DFT results

GaBP2 (space group P3m1), +2% biaxial strain in the (0001) plane by LDA (remark: without LO-TO splitting) → highest phonon wavenumber at q = 0 (without LO–TO splitting) 715 cm⁻¹
BaPt3O6 (space group Cmmm, no. 65) by MACE-MPA-0 (machine-learned potential) → average volume per atom 13 Å^3/atom
Pb2MgMoO6 (space group Fm-3m, no. 225) by PBE → density 8.111 g cm⁻³, average nearest-neighbor distance 2.126 angstrom, a-axis lattice constant 8.023 angstrom, shortest Pb–X distance (X any atom) 2.838 angstrom
LaAl2Ge2 (space group P-3m1) by PBEsol → average volume per atom 22 Å^3/atom [measured: volume 22.43 Å³/atom (diffraction)]
HfWO5 (space group I4mm), on the lattice of TiWO5 by PBE → calculated bandgap energy 1.7 eV
In2GaSb3 (space group Imm2, no. 44) by PBEsol → ΘD (elastic) 211.4 K
BaSrNb2O6 (space group P4/mmm) by SevenNet-l3i5 (machine-learned potential) (remark: without LO-TO splitting) → highest phonon wavenumber at q = 0 (without LO–TO splitting) 611 cm⁻¹
Cd6SSe2Te3 (space group Cm, no. 8) by Stillinger-Weber (force field) → average volume per atom 30 Å^3/atom